First-principles data

With HSE06@PBE, we obtain for AlO₂Rb [Fd3̄m] (+1.5% biaxial strain in the (110) plane) a computed band gap of 4.82 eV.
Calculations on β-CSi with r2SCAN yield a computed band gap of 1.75 eV. Experiment gives it a band gap of 2.2 eV (3C, 298 K).
With PBEsol, we obtain for NRu₂ [R3̄m] a computed band gap of 0.00 eV.
With HSE06, we obtain for HfN₆Si₄Zr [P3m1] a computed band gap of 0.00 eV.
Calculations on O₆Pb₂TiZr [Pmm2] with PW91 yield a computed band gap of 2.33 eV.
Calculations on HfZr [R3̄m] with r2SCAN yield a computed band gap of 0.00 eV.
With PBE+D3, we obtain for HgMgTe₁₀ [C2/m] a computed band gap of 0.00 eV.
With PBEsol, we obtain for Cu3Se2 [P-421m] (+6.75% shear strain between [001] and [110]) a computed band gap of 0.00 eV.
Calculations on BiCl₆Cs₂In [P4/mmm] (on the lattice of Cs2AuBiCl6) with HSE06 yield a computed band gap of 0.00 eV.
Calculations on S₅Se₃Sn₄ [R3m] (-2.25% uniaxial strain along [1-100], other dimensions held) with r2SCAN yield a computed band gap of 0.80 eV. Experimentally, unstrained SnS1.25Se0.75 (alloy, P-3m1) has an optical gap of 1.71 eV (300 K, piezoreflectance).
Calculations on B1 HgTe (started as rocksalt) with PBEsol yield a computed band gap of 0.00 eV. In the lab, HgTe (F-43m) shows a band gap of 0 eV (a semimetal, at an unstated temperature).
With r2SCAN, we obtain for baddeleyite (O₂Zr) a computed band gap of 4.15 eV. In experiments on O2Zr (P21/c), the band gap is 5.5 eV.
Calculations on Ge3Si [P-3m1] with GFN1-xTB (tight binding) yield a computed band gap of 0.00 eV.
With GFN1-xTB (tight binding), we obtain for AlB₃N₃P [Pmm2] a computed band gap of 0.68 eV.
With rVV10, we obtain for an isolated sheet of GeSb₂SeTe₃ a computed band gap of 0.60 eV.
With PBEsol, we obtain for Ni₃Pd [Cmmm] a computed band gap of 0.00 eV.